delafossite LaCuO2 (R-3m), +1.5% biaxial strain in the (0001) plane
functional: PBE
V/N: 18.7 Å³/atom
experiment: unstrained LaCuO2 (R-3m): volume 18.10 Å³/atom (diffraction)